Calculations on HfTiSi4 [Amm2] ((001) in-plane biaxial strain of -1.5%) with DFT-PBE yield a lattice constant a of 3.562 Å, a lattice constant b of 3.558 Å, a lattice constant c of 14.31 Å, a density of 6.200 g/cm³, a mean distance to the nearest neighbour of 2.508 Å and a shortest distance from Si to its first shell of neighbours of 2.387 Å.

Calculations on NaLaTi2O6 [P4/mmm] ((110) in-plane biaxial strain of -1%) with DFT-PBE yield a computed smallest direct gap of 2.151 eV.

Calculations on cubic perovskite CsPbI3 (under 2 GPa) with GW (G₀W₀@PBE) yield a computed smallest direct gap of 1.467 eV.

With DFT-PBEsol, we obtain for alpha-CsCl [Pm-3m] ((001) in-plane biaxial strain of +1.5%) a volume of 34.5 Å³ per atom. Measurements on unstrained CsCl (Pm-3m) find a volume of 35.04 Å³/atom (diffraction).

Calculations on HfZrO4 [Cmmm] with DFT-PBE (remark: doubtful) yield a mean electron mass of 0.86 electron masses.

With PBE+D3(BJ), we obtain for WMoSSe3 [Cm] ((100) in-plane biaxial strain of -2.4%) a lattice constant a of 26.12 Å, a lattice constant b of 3.168 Å, a lattice constant c of 5.482 Å, a density of 8.216 g/cm³, a mean distance to the nearest neighbour of 2.472 Å and a shortest distance from Mo to its first shell of neighbours of 2.393 Å.

Calculations on CdZn3Se2Te2 [Pm] (-2.4% biaxial strain in the (001) plane) with DFT-PBEsol yield an energy relative to the unstrained cell of 9.444 meV/atom and a mean in-plane stress, positive in tension of -2.282 GPa.

Calculations on alpha-MnTe ((0001) in-plane biaxial strain of -2%) with DFT-PBE yield a strain normal to the (0001) plane of 1.720 %.

With BLYP, we obtain for Si7C3 [R3m] (remark: without LO-TO splitting) a top optical phonon of 738 cm⁻¹.

With optB88-vdW, we obtain for HfZrTa3NbC6 [Cm] (+0.75% uniaxial strain parallel to [001]) a density of states within about 0.4 eV of the Fermi level of 0.303 states/eV per atom.

Calculations on NbW3S8 [Pmm2] (on the lattice of NbW3Se8) with DFT (r2SCAN) yield a density of states within about 0.4 eV of the Fermi level of 0.240 states/eV per atom.

With PW91, we obtain for TiCoGe2Si2 [R3m] a density of states within about 0.2 eV of the Fermi level of 0.386 states/eV per atom.

Calculations on NbWC2 [P-6m2] with DFT-PBE yield a volume of 12.6 Å³ per atom.

With DFT (LDA), we obtain for rock-salt HfN [Fm-3m] an elastic constant C44 of 127.1 GPa, a Poisson's ratio (Hill average) of 0.259, a longitudinal speed of sound in a polycrystal of 6.167 km/s, a transverse speed of sound in a polycrystal of 3.515 km/s and an elastic Debye temperature of 521.0 K. In the lab, it shows a C44 of 150 GPa (295 K, neutron scattering), a Poisson's ratio of 0.25 (cubic) and a Debye temperature of 421 K (B1, calorimetric, computed per mole of metal atoms, not per mole of all atoms, low-temperature specific heat).

With HSE06@PBE, we obtain for AlGaSb2 [P3m1] a computed band gap of 0.84 eV.

With PBE+D3(BJ), we obtain for P-AuBr ((001) in-plane biaxial strain of +1.6%) a volume of 27.6 Å³ per atom. In the lab, unstrained AuBr (P42/ncm) shows a volume of 28.02 Å³/atom (diffraction).

With hybrid DFT (HSE06), we obtain for Pb2ZrTiO6 [Pmm2] ((001) in-plane biaxial strain of +1.5%) (remark: doubtful: the cells may differ in a second way, such as a distortion that only some of them made, so their differences needn't come from the stated change) a computed smallest direct gap of 3.920 eV.

With HSEsol, we obtain for Ga3Al2Sb5 [R3m] a computed smallest direct gap of 1.048 eV. Measurements on Al0.4Ga0.6Sb (alloy, F-43m) find a band gap of 1.16 eV (300 K, cast ingot, p-type 8.6e17 to 2.8e18 cm-3, optical).

With DFT-PBE, we obtain for CsCl-type RbI [Pm-3m] (remark: without LO-TO splitting) a top optical phonon of 55 cm⁻¹. Experimentally, RbI (Fm-3m) has a highest zone-centre phonon of 76 cm⁻¹ (film, far-infrared transmission).

Calculations on MnFeNi6 [Cmmm] with DFT (LDA) yield a density of states within about 0.4 eV of the Fermi level of 0.992 states/eV per atom, a spin polarisation near the Fermi level of -12.20 % and a largest spin moment on one atom of 3.006 μB.

With bond-order (force field), we obtain for Cd3Se2Te [P3m1] (P3m1 order with 17% unlike pairs) a volume of 29.6 Å³ per atom.

Calculations on TaVN2 [P-6m2] (+2% equibiaxial strain in (0001), other strain components zero) with DFT (LDA) yield a computed band gap of 0.00 eV.

Calculations on SiO2 [Pna21] (+3% biaxial strain in the (001) plane, other dimensions held) with PBE+D3(BJ) (remark: doubtful) yield a hole mass (harmonic mean over directions) of 1.797 m_e.

With DFT-PBEsol, we obtain for Li2CuCl3 [P-3m1] a hole mass (harmonic mean over directions) of 2.484 m_e.